First-principles data

With DFT-PBEsol, we obtain for Sc3AlN4 (C2/m) (-0.8% biaxial strain in the (001) plane) a strain energy per atom of 2.062 meV atom⁻¹ and a direction-averaged in-plane stress σip (positive for tension) of -3.952 GPa.
With DFT-PBE, we obtain for SnSiO4 (C2) (-3% biaxial strain in the (001) plane) a conduction-band effective mass of 0.64 m0.
Calculations on CdHgSSe (No. 160) (-1.5% uniaxial strain along [0001]) with revPBE+D3(BJ) (remark: without LO-TO splitting) yield a maximum zone-center phonon frequency (no LO-TO splitting) of 265 1/cm.
With PBEsol0, we obtain for FeScO3 (No. 155) (on the lattice of FeGaO3) a calculated bandgap energy of 4.70 eV.
With PET-OMat-S (machine-learned potential), we obtain for W2Mo2Ru3Rh (No. 6) (-1.2% uniaxial strain along [100]) a mean atomic volume of 14.9 Å³/atom.
With DFT (r2SCAN), we obtain for Al2AsSb (No. 160) a conduction-band effective mass of 0.13 m0.
With DFT-PBE, we obtain for Rb (elemental rubidium) (No. 141) a mean atomic volume of 95.7 Å³/atom. Experiment gives Rb (Im-3m) a volume of 88.23 Å³/atom (77 K, diffraction).
With MACE-MPA-0 (machine-learned potential), we obtain for CdZrN2 (R-3m) a C11 of 312.3 GPa, a C12 of 137.1 GPa, a C13 of 103.1 GPa, a C33 of 214.4 GPa and a C44 of 2.34 GPa.
With DFT-PBEsol, we obtain for Cd4SeS3 (No. 123) (remark: doubtful: it includes the strain energy of another functional's geometry) a ΔEf of -0.52 eV atom⁻¹.
Calculations on ZrSi2O6 (No. 21) with optB88-vdW yield a calculated bandgap energy of 4.97 eV.
Calculations on TiSn2PtSe8 (C2/m) with DFT (r2SCAN) yield an average distance from the Ti site to its 6 nearest neighbors of 2.593 Å.
Calculations on SrCa3Si8 (No. 21) (-3.6% uniaxial strain along [010]) with DFT (r2SCAN) yield a mean atomic volume of 20.9 Å³/atom.